{"compound": "W2GeSi3", "space_group": "Amm2", "method": "PBEsol", "longest distance from Si to its first shell of neighbours [Å]": 2.697}
{"compound": "InAsS4", "system": "atomically thin sheet, +4% in-plane biaxial strain", "method": "PBEsol", "remark": "doubtful: the average over energy may be far from the value at the Fermi level itself, and can even change the other way", "density of states within about 0.2 eV of the Fermi level [states/eV per atom]": 0.468}
{"compound": "γ-Zn3P2O8", "space_group": "P21/c", "system": "+1% uniaxial strain along [010]", "method": "LDA", "volume [Å³/atom]": 11.6, "experimental value": "unstrained Zn3P2O8 (C2/c): volume = 12.80 Å³/atom (diffraction)"}
{"compound": "AlInNSb", "space_group": "Pmm2", "method": "PBE", "volume [Å³/atom]": 21.4}
{"compound": "YSc2GaN4", "space_group": "P2/m", "method": "PET-MAD-S 1.6+D3(BJ) (machine-learned potential)", "formation energy [eV/atom]": -1.64}
{"compound": "InGaAsSb", "space_group": "Cm", "method": "PBE", "calculated band gap [eV]": 0.00}
{"compound": "Sn4S5Se3", "space_group": "Cm", "system": "(001) in-plane biaxial strain of -2%", "method": "PBEsol", "energy relative to the unstrained cell [meV/atom]": 5.998, "mean in-plane stress, positive in tension [GPa]": -2.000}
{"compound": "Zr2TiTaSi4", "space_group": "Pmm2", "method": "PBEsol", "volume [Å³/atom]": 16.4}
{"compound": "Cr3P2O8", "space_group": "P2_1/c", "method": "PBE+U", "formation energy [eV/atom]": -2.48}
{"compound": "Ta4WC5", "space_group": "R-3m", "method": "LAK", "density of states within about 0.2 eV of the Fermi level [states/eV per atom]": 0.374}
{"compound": "InB3N3As", "space_group": "P3m1", "method": "GFN1-xTB (tight binding)", "elastic constant C11 [GPa]": 392.7, "elastic constant C12 [GPa]": 152.8, "elastic constant C13 [GPa]": 7.99, "elastic constant C33 [GPa]": 10.98, "elastic constant C44 [GPa]": -0.75}
{"compound": "ScIn2AlN4", "space_group": "P4mm", "system": "under uniaxial strain of +2.4% in the [110] direction", "method": "PET-OMAD-S (machine-learned potential)", "volume [Å³/atom]": 11.5}
{"compound": "GaAl3N4", "space_group": "Pm", "system": "applied [100]–[010] shear of +1.2%", "method": "PBEsol", "hole mass (harmonic mean over directions) [m_e]": 0.877, "energy relative to the unstrained cell [meV/atom]": 0.490, "shear stress [GPa]": 1.244}
{"compound": "InGa3Te4", "space_group": "P3m1", "method": "PBE+D3", "remark": "doubtful: it includes the strain energy of another functional's geometry", "formation energy [eV/atom]": -0.35}
{"compound": "ScInN2", "space_group": "P-6m2", "system": "under uniaxial strain of +1.2% in the [0001] direction", "method": "PBEsol", "lowest optical phonon at the zone centre (negative if imaginary) [cm⁻¹]": 110.7}
{"compound": "Ba2AlTaO6", "space_group": "P4/mmm", "system": "applied [100]–[001] shear of +5.4%", "method": "TPSS", "remark": "doubtful", "electron effective mass [m_e]": 0.43}
{"compound": "InAlPAs", "space_group": "R3m", "system": "+1% biaxial strain in the (0001) plane", "method": "PBEsol", "lowest optical phonon at the zone centre (negative if imaginary) [cm⁻¹]": 67.27}
{"compound": "HfNbCN", "space_group": "P4/mmm", "method": "PET-OMat-S (machine-learned potential)", "shear modulus (Hill average) [GPa]": 166.7, "Young's modulus (Hill average) [GPa]": 412.7, "elastic constant C11 [GPa]": 450.0, "elastic constant C12 [GPa]": 196.3, "elastic constant C13 [GPa]": 111.1, "elastic constant C33 [GPa]": 626.7}
{"compound": "ScAu2NiO4", "space_group": "P-3m1", "method": "WC", "remark": "not the ground state; doubtful: it includes the strain energy of another functional's geometry", "formation energy [eV/atom]": -1.36}
{"compound": "Nb3MoS7Se", "space_group": "P3m1", "system": "(0001) in-plane biaxial strain of +1.5%", "method": "PBE+D3(BJ)", "strain normal to the (0001) plane [%]": -0.553}
{"compound": "Sn2SbIn", "space_group": "Fm-3m", "method": "PBE", "formation energy [eV/atom]": 0.10}
{"compound": "HfMoN2", "space_group": "P-6m2", "system": "+1% biaxial strain in the (0001) plane", "method": "PBEsol", "lowest optical phonon at the zone centre (negative if imaginary) [cm⁻¹]": 79.94}
{"compound": "Ba2ZrNbO6", "space_group": "P4/mmm", "system": "constrained to the Sr2ZrNbO6 lattice", "method": "PBE", "calculated band gap [eV]": 0.00}
{"compound": "ZrSiC2", "space_group": "P3m1", "system": "(0001) in-plane biaxial strain of -1%", "method": "PBEsol", "calculated smallest direct gap [eV]": 0.623}